Simulation summary

formula & symmetry & system & functional & remark & result & experiment \\
\hline
CdSnAsSb & Cc & +2% uniaxial strain along [001], other dimensions held & r2SCAN & - & nearest-neighbor distance averaged over all atoms 2.710 Å; d_min(As–first shell) 2.663 Å; first-shell As bond distance (max.) 2.682 Å & - \\
ordered Zr0.5Ti1.5CoSi & No. 6 & at the lattice parameters of ZrTi3Co2Ge2 & LDA & - & calculated band-gap energy 0.00 eV & - \\
Sr2HfPtO6 & Fm-3m & - & HSE06 & - & E_onset (α = 10 μm⁻¹) 5.009 eV; reflectance (589 nm) 12.69 %; n at 589 nm 2.106; extinction coefficient k at 589 nm 0.000; n at 193 nm 2.841; extinction coefficient k at 193 nm 0.573 & - \\
epsilon-iron monosilicide & No. 198 & - & LDA & doubtful: the pseudopotential, basis or grid may have caused an error & reflectance (589 nm) 40.24 %; n at 589 nm 3.760; extinction coefficient k at 589 nm 1.584; n at 193 nm 3.504; extinction coefficient k at 193 nm 1.764 & - \\
O2Y & No. 141 & - & PBEsol & - & formation enthalpy -2.53 eV per atom & - \\
Al3CoCu2 & No. 164 & at the lattice parameters of PtCu2Al3 & vdW-DF-C09 & - & DOS within ~0.2 eV of E_F 0.318 states/eV per atom & - \\
NbW2AlC2 & P63/mmc & - & LAK & doubtful: it includes the strain energy of another functional's geometry & formation enthalpy -0.16 eV per atom & - \\
BaCo2Ge & No. 194 & 6 GPa & PBEsol & - & calculated band-gap energy 0.00 eV & - \\
AgHRaS & No. 129 & - & HSE06 & - & electron band mass 0.26 m_0 & - \\
O6TaYZr & No. 163 & - & r2SCAN & - & crystal density 6.358 g/cm3; nearest-neighbor distance averaged over all atoms 2.041 Å; cell parameter a 5.371 Å; lattice parameter c 9.555 Å; average of the 6 shortest interatomic distances from the Zr site 2.098 Å & - \\
CoPtRu6Si8 & No. 6 & - & MACE-MPA-0 (machine-learned potential) & - & average volume per atom 13.7 Å³/atom & - \\
ordered Pd5Se0.5S3.5 & No. 1 & -2% axial strain in the [010] direction & PET-OMat-S (machine-learned potential) & - & average volume per atom 17.2 Å³/atom & - \\
rhodium & No. 225 & -2% biaxial strain parallel to (110) & TPSS & - & average volume per atom 13.4 Å³/atom & unstrained Rh (Fm-3m): volume 13.75 Å³/atom (diffraction) \\
Ag9Zn & No. 47 & - & r2SCAN & doubtful: the k-mesh, or the interpolation on it, may be too coarse & cell parameter a 2.892 Å; b lattice parameter 4.041 Å; lattice parameter c 14.52 Å & - \\
ClCs2F5MnNa & No. 107 & - & PET-OMat-S+D3(BJ) (machine-learned potential) & - & elastic tensor component C11 57.57 GPa; elastic tensor component C12 2.68 GPa; elastic tensor component C13 11.85 GPa; elastic tensor component C33 66.39 GPa; elastic tensor component C44 -47.18 GPa & - \\
Bi3O2S4Sb & No. 8 & 6 GPa & TASK & - & calculated lowest direct bandgap 1.705 eV & - \\